Simulation summary

hybrid DFT (HSE06) gives NiAu2Zn3 in P4/mmm a V/N of 14.6 Å^3/atom. PET-MAD-S 1.6 (machine-learned potential) gives rhombohedral In₃AlAs₃Sb in R3m a softest optical mode frequency at q = 0 (negative if unstable) of 32.84 cm^-1, a directionally averaged lattice thermal conductivity κL at 300 K of 11.03 W/(m·K), a κL perpendicular to c at 300 K of 12.71 W/(m·K), a lattice thermal conductivity in the c direction at 300 K of 7.678 W/(m·K) and a mean κ_lat of the monoisotopic crystal at T = 300 K of 11.05 W/(m·K). DFT (r2SCAN) gives hexagonal CaAg₂Sn₃ in P6/mmm (same cell size and shape as BaAg₂Sn₃) a near-Fermi-level density of states (DOS, window half-width ≈ 0.2 eV) of 0.389 states/eV per atom. MS0 predicts that hexagonal delafossite ScCuO₂ has a ΔEf of -2.55 eV/atom. PET-MAD-S 1.6 (machine-learned potential) gives rhombohedral Mg₂Zn₃STe₄ in R3m a B0 of 44 GPa. OFR2 gives orthorhombic CaLaPdZn in Amm2 (remark: doubtful: it includes the strain energy of another functional's geometry) a ΔEf of -0.52 eV/atom. TM gives tetragonal InScTe in P4/nmm a near-Fermi-level density of states (DOS, window half-width ≈ 0.4 eV) of 0.744 states/eV per atom. DFT (LDA) predicts that cubic Ag₇Sn in Fm3̄m has a V/N of 17.0 Å^3/atom. hybrid DFT (HSE06) gives CdZn2HgSeTe3 in Cm (+2% biaxial strain in the (001) plane) (remark: without LO-TO splitting) a highest phonon wavenumber at q = 0 (without LO–TO splitting) of 174 cm^-1. HSE06+BSE gives monoclinic Mg₂V₂O₇ in C2/m a binding energy of the lowest Q = 0 exciton of 1.615 eV and a lowest bright exciton energy of 2.874 eV. LAK predicts that hexagonal Ti₄InAl in P6̄m2 has a ΔEf of -0.21 eV/atom. DD-r2SCANH predicts that monoclinic Cs₃RbLi₂P₂ in Pm has a computed Eg^dir of 2.192 eV. DFT-PBEsol predicts that tetragonal LaCuO in P4/nmm (same cell size and shape as LaAuO) has a computed band gap of 0.00 eV. r2SCAN+rVV10 gives orthorhombic Co₂N in Pnnm a near-Fermi-level density of states (DOS, window half-width ≈ 0.2 eV) of 0.784 states/eV per atom. hybrid DFT (HSE06) gives rhombohedral LiScAlBiO₆ in R3 (+3% [11̄00] uniaxial strain) a computed Eg^dir of 2.700 eV. DFT (LDA) gives rhombohedral Bi₂S₂Se in R3m a ΔEf of -0.43 eV/atom. EAM (force field) predicts that tetragonal Ti₅Pt₃ in P4̄m2 has a Voigt–Reuss–Hill shear modulus of 33.16 GPa, a VRH Young's modulus of 92.77 GPa, an elastic stiffness constant C11 of 258.6 GPa, an elastic stiffness constant C12 of 90.71 GPa, an elastic stiffness constant C13 of 101.5 GPa and an elastic stiffness constant C33 of 273.4 GPa. DFT-PBEsol predicts that rhombohedral Sr₂IrGa in R3m has a near-Fermi-level density of states (DOS, window half-width ≈ 0.2 eV) of 0.720 states/eV per atom, a Voigt–Reuss–Hill shear modulus of 9.01 GPa, a VRH Young's modulus of 24.44 GPa, an elastic stiffness constant C11 of 71.52 GPa, an elastic stiffness constant C12 of 46.22 GPa and an elastic stiffness constant C13 of 11.37 GPa. hybrid DFT (HSE06) gives orthorhombic MoS₃ in Imma (+2% biaxial strain in (001), no Poisson relaxation) (remark: without LO-TO splitting) a highest phonon wavenumber at q = 0 (without LO–TO splitting) of 457 cm^-1. optB88-vdW predicts that Li3LuAs2 in P-3m1 has a ΔEf of -1.04 eV/atom. DFT (r2SCAN) gives Sn6S3Te2Se in Cm a ΔEf of -0.35 eV/atom. PBEsol+SOC gives tetragonal Sr₂TeH₂ in I4/mmm a computed Eg^dir of 1.530 eV. r2SCAN+D3(BJ)-ATM gives monoclinic Ba₂LaSbO₆ in C2/m (same cell size and shape as Ba₂LaBiO₆) a static εr of 29.2. Experiment gives unstrained Ba2LaSbO6 (R-3) a static permittivity of 15.8 (polycrystal, resonant modes of a filled microwave cavity). DFT-PBEsol gives rhombohedral W₄Mo₃ in R3m a room-temperature resistivity of 5.9 μΩ·cm.